Calculated properties

Within SevenNet-0 (machine-learned potential), K$_{3}$Cd$_{2}$Cl$_{7}$ [I4/mmm] (remark: without LO-TO splitting) is found to have an ω$_{max}$(Γ) of 223 cm-1. MnPd$_{2}$Pb [Fm$\bar{3}$m] (in the MnPd$_{2}$Sn lattice) was studied in optPBE-vdW (remark: without LO-TO splitting), where its ω$_{max}$(Γ) equals 169 cm-1. 3R-copper indium oxide (applied [11$\bar{2}$0]–[1$\bar{1}$00] shear of +2.4%) was studied in HSE06 (remark: without LO-TO splitting), where its ω$_{max}$(Γ) equals 676 cm-1. As measured, unstrained CuInO2 (3-layer polytype, R-3m) has a highest zone-centre phonon of 678 cm⁻¹ (powder, Raman). HfZrTa2Ge2 [I4mm] (-0.5% uniaxial strain along [110]) was studied in r2SCAN (remark: without LO-TO splitting), where its ω$_{max}$(Γ) equals 245 cm-1. TiNiGa [P$\bar{6}$2m] ((10$\bar{1}$0) plane strained biaxially by +0.5%) was studied in r2SCAN (remark: without LO-TO splitting), where its ω$_{max}$(Γ) equals 272 cm-1. Within MACE-MPA-0+D3(BJ) (machine-learned potential), InSbS$_{4}$ [P2/m] (remark: doubtful: it relaxed to a cell whose proportions differ from the given one's by over 8%; without LO-TO splitting) is found to have an ω$_{max}$(Γ) of 305 cm-1. CaAl$_{2}$Te$_{4}$ [P4/nbm] ((001) plane strained biaxially by +0.5%) was studied in PBEsol (remark: without LO-TO splitting), where its ω$_{max}$(Γ) equals 362 cm-1. SrCaPt$_{2}$Ga [Imm2] ((010) plane strained biaxially by -0.5%) was studied in PBEsol (remark: without LO-TO splitting), where its ω$_{max}$(Γ) equals 220 cm-1. LaNiSi [I41md] was studied in MACE-MPA-0 (machine-learned potential) (remark: without LO-TO splitting), where its ω$_{max}$(Γ) equals 269 cm-1. AlB$_{2}$As$_{3}$ [P3m1] was studied in PET-MAD-S 1.6 (machine-learned potential) (remark: without LO-TO splitting), where its ω$_{max}$(Γ) equals 666 cm-1. Within MACE-MPA-0 (machine-learned potential), MnFe [Cmmm] (remark: without LO-TO splitting) is found to have an ω$_{max}$(Γ) of 191 cm-1. chalcopyrite silver aluminum diselenide (+2% strain along the [001] axis, no transverse cell relaxation) was studied in PET-OMat-S (machine-learned potential) (remark: without LO-TO splitting), where its ω$_{max}$(Γ) equals 334 cm-1. Within HSE06, Cr$_{8}$Al$_{3}$B [P422] (in the W$_{8}$Al$_{3}$B lattice) (remark: without LO-TO splitting) is found to have an ω$_{max}$(Γ) of 557 cm-1. GaAlO$_{2}$ [R$\bar{3}$m] (-2.4% [1$\bar{1}$00] uniaxial strain) was studied in PET-MAD-S 1.6 (machine-learned potential) (remark: without LO-TO splitting), where its ω$_{max}$(Γ) equals 789 cm-1. Within rev-vdW-DF2, SnTeS$_{4}$ [P2/m] (remark: without LO-TO splitting) is found to have an ω$_{max}$(Γ) of 317 cm-1. Within rVV10, BiAsSe$_{3}$ [R3m] (under an applied pressure of 2 GPa) (remark: without LO-TO splitting) is found to have an ω$_{max}$(Γ) of 205 cm-1. Within HSE06+D3, tetragonal H$_{4}$NBr (+0.75% [100] uniaxial strain) (remark: without LO-TO splitting) is found to have an ω$_{max}$(Γ) of 3297 cm-1. In the lab, unstrained H4NBr (phase II, disordered cubic (CsCl type), P-43m) shows a highest zone-centre phonon of 3135 cm⁻¹ (single crystal, 300 K, F2 N-H stretch (nu3), highest Raman-active fundamental, Raman scattering). Within PBEsol, Mg2SeTe [P3m1] (remark: without LO-TO splitting) is found to have an ω$_{max}$(Γ) of 291 cm-1. FrNa$_{2}$AsSe$_{4}$ [I$\bar{4}$2m] (in the FrNa$_{2}$AsS$_{4}$ lattice) was studied in r2SCAN (remark: without LO-TO splitting), where its ω$_{max}$(Γ) equals 307 cm-1. BeOsGe [I4mm] was studied in N12 (remark: without LO-TO splitting), where its ω$_{max}$(Γ) equals 498 cm-1. Within PBEsol, Ga$_{3}$AlN$_{4}$ [I$\bar{4}$2m] (remark: without LO-TO splitting) is found to have an ω$_{max}$(Γ) of 701 cm-1. Within PBEsol, Ba$_{2}$Ta$_{2}$O$_{7}$ [Imma] (remark: without LO-TO splitting) is found to have an ω$_{max}$(Γ) of 839 cm-1. HfZrCo$_{2}$As$_{2}$ [P$\bar{4}$m2] was studied in PBEsol+U (remark: without LO-TO splitting), where its ω$_{max}$(Γ) equals 269 cm-1. Within LDA, FePtRhGe [F$\bar{4}$3m] (remark: without LO-TO splitting) is found to have an ω$_{max}$(Γ) of 199 cm-1. Within r2SCAN, CaMg2H6 [P4/mmm] (+1.6% biaxial strain in the (110) plane) (remark: without LO-TO splitting) is found to have an ω$_{max}$(Γ) of 1685 cm-1. Within LDA, Li$_{4}$ZnN$_{2}$ [R$\bar{3}$m] (remark: without LO-TO splitting) is found to have an ω$_{max}$(Γ) of 732 cm-1. Within r2SCAN, InAl$_{3}$P$_{4}$ [Amm2] (under an applied pressure of 3 GPa) (remark: without LO-TO splitting) is found to have an ω$_{max}$(Γ) of 456 cm-1. Within HISS, Co$_{2}$HfSi$_{2}$ [I4/mmm] (applied [100]–[001] shear of +2.4%) (remark: without LO-TO splitting) is found to have an ω$_{max}$(Γ) of 542 cm-1. InGa$_{4}$P$_{5}$ [R3m] (-2% [0001] uniaxial strain) was studied in PBEsol (remark: without LO-TO splitting), where its ω$_{max}$(Γ) equals 391 cm-1. Within PBEsol, Li$_{4}$NF [R$\bar{3}$m] (remark: without LO-TO splitting) is found to have an ω$_{max}$(Γ) of 642 cm-1. Within HSE06+D3(BJ), La$_{2}$CCl$_{2}$ [P$\bar{3}$m1] (in the Gd$_{2}$CCl$_{2}$ lattice) (remark: without LO-TO splitting) is found to have an ω$_{max}$(Γ) of 527 cm-1. MgPtIn [F$\bar{4}$3m] was studied in LDA (remark: without LO-TO splitting), where its ω$_{max}$(Γ) equals 239 cm-1.